Within r2SCAN, a neutral Sn vacancy (next to 3 Ge and 1 Sn) in SnGe in Cm (36-atom cell, Ge-rich) (remark: doubtful: a label or description may not fit the structure that was computed) is found to have a formation energy of 2.06 eV. Cu at the Mg position in MgCd$_{3}$S$_{4}$ in P3m1 (1 in 4) was studied in r2SCAN, where its net spin moment of the cell equals 1.001 μB and its largest spin moment on one atom equals 0.440 μB. Within PBEsol, GaAl$_{4}$P$_{4}$Sb in C2 is found to have an electron effective mass of 0.35 m_e. Within HSE06, Cl at the O position (4-fold site) in ZnVO$_{3}$ in Cmcm (1 in 18) is found to have a theoretical gap between filled and empty levels of 0.842 eV, a net spin moment of the cell of 7 μB and a largest spin moment on one atom of 1.355 μB. A neutral vacant N site (next to 2 Hf and 4 Ti) in HfTi$_{3}$C$_{2}$N$_{2}$ in P4/mmm (32-atom cell, from the pure elements) was studied in PBEsol, where its formation energy equals 3.27 eV. A (100)-oriented surface of TiRh$_{2}$Sn in I4/mmm (8.2 Å film) was studied in HSE06, where its theoretical band gap equals 0.00 eV. Within HSE06, a 2D sheet of tungsten(IV) selenide is found to have a theoretical widest gap near the Fermi level of 2.197 eV and a theoretical gap between filled and empty levels of 2.197 eV. KZn4P3 in R-3m was studied in MACE-MPA-0+D3(BJ) (machine-learned potential), where its volume equals 19.5 Å³/atom. Experiment gives it a volume of 20.19 Å³/atom (200 K, diffraction).